| compound | space group | theory | bulk modulus [GPa] | experiment |
|---|---|---|---|---|
| Mg₃RuO₆ | R3̄ | r2SCAN meta-GGA | 143 | - |
| Rb₂CoCl₅ | P4/mmm | r2SCAN+U | 15 | - |
| Ca₃LaSi₈ | P4̄m2 | r2SCAN meta-GGA | 70 | - |
| Zn2Si3O8 | P4332 | r2SCAN meta-GGA | 198 | - |
| Sc₅As₄S | Immm | r2SCAN meta-GGA | 94 | - |
| Sc₃Se₄ | Cmmm | r2SCAN meta-GGA | 66 | - |
| La₃Ga₃Al₂SnO₁₄ | P321 | r2SCAN meta-GGA | 139 | - |
| ScZr₄N₄ | C2/m | r2SCAN meta-GGA | 207 | - |
| BiAs | R3m | r2SCAN+rVV10 | 46 | - |
| V4O5F7 | P1 | r2SCAN+U | 34 | - |
| VS₂Br₂ | P1̄ | r2SCAN+rVV10 | 24 | - |
| stannite Cu₂HgSnSe₄ | - | r2SCAN meta-GGA | 60 | - |
| Ru₂Ge | Pnma | r2SCAN meta-GGA | 255 | - |
| SiAsN3 | P21 | r2SCAN meta-GGA | 118 | - |
| Fe₃InGe₂ | P6/mmm | r2SCAN meta-GGA | 118 | - |
| Ag2S | Cmcm | r2SCAN meta-GGA | 35 | - |
| ScMoSi | Pnma | r2SCAN meta-GGA | 150 | - |
| AgZnGaPo3 | Cm | r2SCAN+rVV10 | 43 | - |
| BaGa2As2O7 | R32 | r2SCAN meta-GGA | 66 | - |
| SrWN3 | C2/m | r2SCAN meta-GGA | 103 | - |
| Sr₂Cu₂ThSe₅ | C2/m | r2SCAN+rVV10 | 50 | - |
| Ti₄ZnGa₅ | P4/m | r2SCAN meta-GGA | 119 | - |
| PtSn₄ | Ccce | r2SCAN+rVV10 | 76 | - |
| Heusler Co₂ZnGe | - | r2SCAN meta-GGA | 187 | - |
| BaAu3Cd2 | Pnma | r2SCAN meta-GGA | 59 | - |
| Ra₃Ir₂O₉ | R3̄c | r2SCAN meta-GGA | 72 | - |
| Sc₄C₃ | I4̄3d | r2SCAN meta-GGA | 118 | bulk modulus = 157 GPa |
| cubic lanthanum sesquioxide | - | r2SCAN+rVV10 | 122 | La2O3 (A-type hexagonal, P-3m1): bulk modulus = 113 GPa |
| Sn₂Te₅ | C2/m | r2SCAN meta-GGA | 15 | - |
| BiFe(BO₃)₂ | R3̄ | r2SCAN+U | 159 | - |
| Cs₂Mg₃SnP₄ | Cm | r2SCAN+rVV10 | 39 | - |
| SrCu₃Mn₄O₁₂ | Im3̄ | r2SCAN+U | 213 | - |